Computed values

rhombohedral ThLaN2 [R-3m] was studied in the RPA on the volume (on r²SCAN's orbitals), where its V_RPA equals 17.78 Å³ per atom.

Within r2SCAN, orthorhombic BiAu5Rb12 [Immm] is found to have an average volume per atom of 45.5 Å³ per atom.

monoclinic Ga4Mn3Ge2 [C2] was studied in r2SCAN, where its formation energy from the elements equals -0.04 eV per atom.

β-BaB4O7 was studied in r2SCAN, where its average volume per atom equals 8.9 Å³ per atom.

Within r2SCAN, cubic CrTa [Pm-3m] is found to have a formation energy from the elements of 0.08 eV per atom.

Within r2SCAN, rhombohedral Fe12As5 [R32] is found to have a formation energy from the elements of 0.00 eV per atom.

orthorhombic Li2SiSe3 [Cmc21] was studied in r2SCAN, where its modulus of rigidity (G) equals 15 GPa and its E-modulus equals 39 GPa.

half-Heusler BiNiSc was studied in the relaxation of a second structure type (r²SCAN), where its DFT bandgap change ΔEg on going to the PbFCl-type phase equals -0.26 eV and its ΔV/V for the transformation to the PbFCl structure type equals 0.00 %.

EuGe3 [P63/mmc] was studied in r2SCAN, where its average volume per atom equals 21.7 Å³ per atom.

Within r²SCAN+U, tetragonal MnNaK2F6 [I4/mmm] is found to have a bulk modulus B of 50 GPa.

tetragonal Ir2GaO6 [P42/mnm] (double counting: following, bands: pbesol, kelvin: 600) was studied in PBEsol+DMFT at 600 K, paramagnetic, where its theoretical paramagnetic-phase band gap from dynamical mean-field theory equals 0.0 eV, its DFT+DMFT mass enhancement factor equals 1.35, its DMFT Sommerfeld coefficient Cel/T per formula unit equals 12.5 mJ/(mol K²), its largest dynamically screened local magnetic moment along a single axis in the paramagnetic phase (DMFT) equals 0.30 μB and its max. local √⟨m_z²⟩ (DMFT) equals 1.43 μB.

Within HSE06, triclinic SrBaSi4O4N4 [P1] is found to have a net magnetic moment μ of 0.00 Bohr magnetons per atom.

Within r²SCAN+rVV10, orthorhombic HgBaS2 [Pmc21] is found to have a modulus of rigidity (G) of 20 GPa and an E-modulus of 51 GPa.

monoclinic GaCdAgTe3 [Cc] was studied in r²SCAN+rVV10, where its crystal density equals 5.88 g/cm^3, its decomposition energy (negative if stable) equals 21 meV per atom and its cohesive energy equals 2.86 eV per atom.

Hg4SiS6 [Cc] was studied in r2SCAN, where its weight loss as sulfur in the first decomposition step equals 12.5 %.

Within r²SCAN+DMFT at 600 K with a fixed double counting, paramagnetic, tetragonal AlPt4Fe3 [P4/mmm] (double counting: fixed, kelvin: 600) is found to have a theoretical paramagnetic-phase band gap from dynamical mean-field theory of 0.0 eV, a largest dynamically screened local magnetic moment along a single axis in the paramagnetic phase (DMFT) of 2.63 μB and a max. local √⟨m_z²⟩ (DMFT) of 2.83 μB.

Within r2SCAN, La3ThH8 [Pm-3m] is found to have a net magnetic moment μ of 0.00 Bohr magnetons per atom.

When NiFeO5P (Pnma) is measured, the volume is 10.75 Å³/atom (diffraction). Within r2SCAN, orthorhombic NiFeO5P [Pnma] is found to have an average volume per atom of 10.7 Å³ per atom.

Within r2SCAN, tetragonal Ga4GeSb2Se [I-4] is found to have a crystal density of 5.33 g/cm^3, a decomposition energy (negative if stable) of 18 meV per atom and a cohesive energy of 3.13 eV per atom.

In the lab, SbO2 (Pna21) shows a volume of 12.83 Å³/atom (diffraction). SbO2 [Pna21] was studied in the RPA on the volume (on r²SCAN's orbitals), where its V_RPA equals 12.89 Å³ per atom.

Within vdW-DF-cx, monoclinic AsTe2 [C2/m] is found to have a theoretical VBM–CBM gap of 0.00 eV.

joegoldsteinite (Cr2MnS4) was studied in PBEsol+DMFT at 600 K with a fixed double counting, where its magnetic-ion share of the DMFT DOS at the gap edge where that share is smaller (0 if gapless or if a wide band sets the gap) equals 37 %.

Within r2SCAN, A15 Mo3Ge [Pm-3n] is found to have an average volume per atom of 15.0 Å³ per atom.

Ti4Al3 [I4/mmm] was studied in r²SCAN+rVV10, where its net magnetic moment μ equals 0.00 Bohr magnetons per atom.

Within AFQMC on the volume (with the RPA's size correction), tetragonal Al2GeS [I-42d] is found to have a B_AFQMC of 71.6 GPa, an equilibrium volume V0 from auxiliary-field QMC of 21.83 Å³ per atom and an AFQMC volume correction of -0.3 %.

ReN2 [P21/c] was studied in r2SCAN, where its αV/3 at 300 K (r2SCAN, full QHA) equals 3.3 ppm/K and its fraction of the positive contribution to thermal expansion canceled by modes with negative Grüneisen parameters at 300 K (r2SCAN) equals 0.00 %.

BaSrO2 [Fd-3m] was studied in r2SCAN, where its average volume per atom equals 19.4 Å³ per atom.

Within the RPA on formation and cohesion (on r²SCAN's orbitals), tetragonal SrCaO4 [P4/mmm] is found to have a compound formation energy from RPA total energies of -2.12 eV per atom and an atomisation energy per atom within the random phase approximation (RPA) of 4.27 eV per atom.

hexagonal CaOHCl [P63mc] was studied in r2SCAN, where its net magnetic moment μ equals 0.00 Bohr magnetons per atom.

tetragonal CuCaSF [P4/nmm] was studied in r²SCAN+rVV10, where its average volume per atom equals 14.8 Å³ per atom.

tetragonal MnTiH4 [P4/mmm] was studied in r2SCAN, where its average volume per atom equals 6.9 Å³ per atom.

Within r2SCAN, monoclinic Ni3Y4C5(101) surface [C2/m] (without spin polarization) is found to have an E_surf of 1.49 J/m^2.